{"compound": "Zn4S2SeTe", "space_group": "Pm", "system": "-2.4% biaxial strain in the (001) plane", "method": "HSE06", "calculated electronic band gap [eV]": 1.57}
{"compound": "Ta4Mo3Ir", "space_group": "Pmmm", "system": "+1.6% biaxial strain in the (001) plane", "method": "LDA", "density of states within about 0.2 eV of the Fermi energy [states/eV per atom]": 0.574}
{"compound": "Ga2In3P2As3", "space_group": "R3m", "method": "HSE06", "calculated direct band gap [eV]": 0.658}
{"compound": "BaIrPtO6", "space_group": "P312", "system": "+0.5% biaxial strain in the (0001) plane", "method": "PBEsol", "magnetic moment per atom [μB/atom]": 0.16}
{"compound": "MoSSe", "system": "2D slab", "method": "optB88-vdW", "calculated direct band gap [eV]": 1.533}
{"compound": "Cd4AsSe2I", "space_group": "Ama2", "method": "MACE-MPA-0+D3(BJ) (machine-learned potential)", "shear modulus (VRH average) [GPa]": 8.36, "isotropic Young's modulus in the Voigt–Reuss–Hill (VRH) scheme [GPa]": 23.43, "max. Γ phonon freq. (computed cell) [cm-1]": 241.2, "total energy with respect to the I-42m-ordered phase [meV/atom]": -5.286, "Poisson's ratio (Hill)": 0.400, "longitudinal sound velocity v_l (polycrystalline) [km/s]": 3.051}
{"compound": "TiVIr6", "space_group": "P-6m2", "method": "PBEsol", "minimum optical phonon frequency ω_min at the Γ point (imaginary modes negative) [cm-1]": 94.80}
{"compound": "TaCr8", "space_group": "I4/mmm", "system": "+1.12% shear strain between [100] and [001]", "method": "r²SCAN", "density of states within about 0.2 eV of the Fermi energy [states/eV per atom]": 0.556, "strain energy [meV/atom]": 0.419, "σ_shear [GPa]": 0.980}
{"compound": "AgRhP2O8", "space_group": "C2/m", "system": "+1% biaxial strain in the (001) plane", "method": "MS-PBEl", "magnetic moment per atom [μB/atom]": 0.06}
{"compound": "C10H10Cl2CdN6O2", "space_group": "P-1", "system": "at 2 GPa", "method": "r2SCAN+rVV10", "calculated direct band gap [eV]": 2.650}
{"compound": "rubidium tetrachloroaurate", "space_group": "C2/c", "method": "WC", "remark": "doubtful: it includes the strain energy of another functional's geometry", "formation enthalpy [eV/atom]": -0.96, "observed": "formation enthalpy -614 kJ/mol (isoperibol solution calorimetry)"}
{"compound": "CsCl-type magnesium oxide", "system": "at 12 GPa", "method": "optB88-vdW", "effective mass of electrons [m₀]": 0.28}